First-principles data

Task: estimate the r2SCAN result for Cd on the Na site (7-fold site) in Na2PdS2 (Cmc2_1, no. 36) (1/12 substitution).
Answer: lattice constant a 3.569 Å, lattice constant b 10.29 Å, mean distance from the doped site to its 7 nearest neighbours 2.832 Å and change in volume per atom -0.771 %

Q: What does HSE06 give for P on the O site in a sheet of MoTlOCl4 (1/4 substitution)?
A: The lattice constant a is 4.527 Å, the lattice constant b is 7.242 Å, the height between the outermost atoms is 3.266 Å, the mean distance from the doped site to its nearest neighbour is 2.059 Å and the change in area per atom is 4.455 %.

Task: estimate the PBEsol result for Zn3V2O8 (Cmce, no. 64).
Answer: lattice constant a 6.041 Å, lattice constant b 11.52 Å and lattice constant c 8.237 Å
Measurements on Zn3V2O8 (Cmce) find a = 6.088, b = 11.489, c = 8.28 Å (single crystal, single-crystal X-ray diffraction, on the paper's own axes).

Q: What does r2SCAN give for Cr5S8 (C2/m) (remark: not the ground state)?
A: The lattice constant a is 11.17 Å, the lattice constant b is 6.871 Å and the lattice constant c is 8.079 Å.

Q: What does r2SCAN give for AgSnBi (R-3m, no. 166)?
A: The lattice constant a is 4.510 Å and the lattice constant c is 30.07 Å.

Task: estimate the PBEsol result for Ti on the Cr site in breathing pyrochlore CuInCr4S8 (1/8 substitution).
Answer: lattice constant a 9.950 Å, mean distance from the doped site to its 6 nearest neighbours 2.440 Å and change in volume per atom -0.393 %

Q: What does PBEsol give for UScS3 (Cmcm)?
A: The lattice constant a is 3.650 Å, the lattice constant b is 11.99 Å and the lattice constant c is 8.968 Å.
In experiments on UScS3 (Cmcm), a = 3.75, b = 12.11, c = 9.18 Å (single crystal, 100 K, single-crystal X-ray diffraction, on the paper's own axes).

Task: estimate the HSE06 result for Sb on the Ga site (site 1 of 2) in hexagonal Ga2S3 (1/12 substitution).
Answer: lattice constant a 6.577 Å, lattice constant c 18.66 Å, mean distance from the doped site to its 4 nearest neighbours 2.590 Å and change in volume per atom 3.275 %

Q: What does r2SCAN give for ScRu2Bi (Fm-3m, no. 225)?
A: The lattice constant a is 6.466 Å, the density is 11.21 g/cm³, the mean distance to the nearest neighbour is 2.800 Å and the shortest distance between two atoms is 2.800 Å.

Q: What does r2SCAN give for Si6CGe5 (C2, no. 5)?
A: The lattice constant a is 11.89 Å, the lattice constant b is 5.334 Å and the lattice constant c is 7.560 Å.

Task: estimate the r2SCAN result for Pb4Sn3Se2Te5 (Cm, no. 8) (remark: doubtful: the cell may not be fully relaxed).
Answer: lattice constant a 7.789 Å and lattice constant c 25.85 Å

Task: estimate the r2SCAN+rVV10 result for Br substituting for S (6-fold site) in PbSnS2 (R3m) (1 in 14).
Answer: lattice constant a 4.021 Å, lattice constant c 22.61 Å, mean distance from the doped site to its 6 nearest neighbours 3.164 Å and change in volume per atom 0.805 %

Task: estimate the r2SCAN result for Pt on the Pd site (site 2 of 3) in La2Pd4Al3Si (P-4m2, no. 115) (1/16 substitution).
Answer: lattice constant a 4.385 Å, lattice constant c 10.06 Å, mean distance from the doped site to its 4 nearest neighbours 2.504 Å and change in volume per atom -0.077 %

Q: What does PBEsol give for K2Ag2ZrS4 (C222)?
A: The lattice constant a is 5.946 Å, the lattice constant b is 12.97 Å, the lattice constant c is 5.931 Å, the density is 3.727 g/cm³, the mean distance to the nearest neighbour is 2.662 Å and the mean distance from Ag to its 4 nearest neighbours is 2.546 Å.

Q: What does r2SCAN give for Zr6MnSi2 (P31m, no. 157)?
A: The lattice constant a is 7.474 Å and the lattice constant c is 3.591 Å.

Q: What does r2SCAN give for Ra2CuPoO6 (Fm-3m)?
A: The lattice constant a is 8.376 Å.